Calculated properties

1. CoTi [Pm-3m], on the lattice of CoFe: GGA-PBEsol density of states within about 0.2 eV of the Fermi level 1.145 states/eV per atom, mean Fermi velocity 3.725 10⁵ m/s, largest spin moment on one atom 0.002 μB
2. AsTe [Fm-3m]: MACE-MPA-0 (machine-learned potential) shear modulus (Hill average) 26.51 GPa, Young's modulus (Hill average) 68.46 GPa, elastic constant C11 142.5 GPa, elastic constant C12 10.73 GPa, elastic constant C44 12.86 GPa, Poisson's ratio (Hill average) 0.291
3. GaBAsSb [Pmm2, #25], uniaxial strain ε = -1.5% along [100]: GGA-PBE calculated band gap 0.00 eV
4. In5GaAs6 [Cm], +3.6% biaxial strain in the (001) plane, other dimensions held: r²SCAN mean distance to the nearest neighbour 2.628 Å, shortest distance from In to its first shell of neighbours 2.654 Å, longest distance from In to its first shell of neighbours 2.738 Å
5. TbIrSi2 [Immm]: GGA-PBE formation energy -0.93 eV per atom
6. CoNiGe4 [R-3m], -0.5% uniaxial strain along [0001]: GGA-PBEsol lattice constant a 3.979 Å, lattice constant c 19.39 Å, density 7.650 g/cm³, mean distance to the nearest neighbour 2.413 Å, shortest distance from Ni to its first shell of neighbours 2.444 Å, longest distance from Ni to its first shell of neighbours 2.458 Å
7. La2FeTiO6 [P4/mmm]: GGA-PBEsol formation energy -2.95 eV per atom
8. SrBr2 [P4_2/mnm, #136]: r²SCAN volume 39.4 Å³ per atom [observed: SrBr2 (P4/n): volume 32.22 Å³/atom (diffraction)]
9. BiNbLi2O6 [R3, #146], uniaxial strain ε = -2.4% along [1-100]: HSE06@PBE calculated smallest direct gap 2.976 eV
10. NiAl3N [Pm-3m, #221]: LDA density of states within about 0.2 eV of the Fermi level 0.264 states/eV per atom
11. Sn3VS4Se4 [P-3m1, #164], uniaxial strain ε = -3% along [1-100]: LDA density of states within about 0.4 eV of the Fermi level 0.268 states/eV per atom, spin polarisation near the Fermi level 57.31 %, largest spin moment on one atom 1.336 μB
12. Ga5P2As3 [Cm, #8], uniaxial strain ε = +4.5% along [100]: GGA-PBEsol volume 22.2 Å³ per atom
13. NiPdPt2Si4 [Pm, #6]: GGA-PBE volume 14.5 Å³ per atom
14. AlGe2TaO6 [Fm-3m, #225], under 4 GPa: PET-MAD-S 1.6 (machine-learned potential) volume 11.1 Å³ per atom
15. SiGe [P3m1], +0.75% biaxial strain in the (0001) plane: GGA-PBEsol lowest optical phonon at the zone centre (negative if imaginary) 69.21 cm⁻¹
16. 8H-ZnS: PET-MAD-S 1.6 (machine-learned potential) volume 19.6 Å³ per atom [observed: volume 19.71 Å³/atom (8-layer polytype, diffraction)]